DFT results

compound & symmetry & system & functional & result & experimental value \\
\hline
K2PtBr6 & P4/mnc & +2.25% biaxial strain in the (001) plane & HSE06@PBE & calculated smallest direct gap 2.300 eV & - \\
Tl2TeCl4Br2 & I4/mmm & - & LAK & calculated smallest direct gap 2.706 eV & - \\
ordered LiBr₀.₅I₀.₅ & #123 & - & HSE06 & calculated smallest direct gap 5.585 eV & - \\
HgKF₃ & #221 & - & HSE12s & calculated smallest direct gap 5.901 eV; shear modulus (Hill average) 15.12 GPa; Young's modulus (Hill average) 41.82 GPa; elastic constant C11 100.3 GPa; elastic constant C12 39.35 GPa; elastic constant C44 9.06 GPa & - \\
MgCaGe₂P₄ & #82 & - & r2SCAN & calculated smallest direct gap 1.298 eV & - \\
AgH₄C₂N₃Se₂ & #14 & - & r²SCAN+D3(BJ) & calculated smallest direct gap 2.563 eV & - \\
cesium uranyl tetrachloride & #12 & +2.25% biaxial strain parallel to (001), zero out-of-plane strain & DD-RSH-CAM & calculated smallest direct gap 7.172 eV & - \\
Sr₂OTe & #129 & under an applied pressure of 2 GPa & B3LYP & calculated smallest direct gap 3.258 eV; median energy of the optical transitions 7.178 eV & - \\
C₇H₄BrNS & #4 & - & LDA & calculated smallest direct gap 2.571 eV & - \\
HfS₂Br₂ & #12 & ε_biax = +1.5% in the (001) plane & r²SCAN+D3(BJ) & calculated smallest direct gap 1.923 eV & - \\
MgPb₅Se₆ & #12 & - & HSE06 & calculated smallest direct gap 1.396 eV & - \\
Ag₂GeS₃ & #36 & uniaxial strain ε = -3.6% along [010] & SOGGA & calculated smallest direct gap 0.616 eV & unstrained Ag2GeS3 (Cmc21): smallest direct gap 2.13 eV (powder, UV-vis diffuse reflectance) \\
GaY₃O₆ & #36 & under an applied pressure of 10 GPa & DD-RSH-CAM & calculated smallest direct gap 7.088 eV; median energy of the optical transitions 12.81 eV & GaY3O6 (Cmc21) at ambient pressure: band gap 5.49 eV (powder, UV-visible absorption) \\
C₁₄H₁₆As₂S₆ & #2 & under an applied pressure of 4 GPa & HSE06+D3(BJ) & calculated smallest direct gap 1.260 eV & - \\
In2Al5As6P & R3m & - & WC & calculated smallest direct gap 1.064 eV & - \\
ZrNaPO₅ & #15 & ε_biax = +3.6% in the (001) plane & mBJ & calculated smallest direct gap 5.277 eV & - \\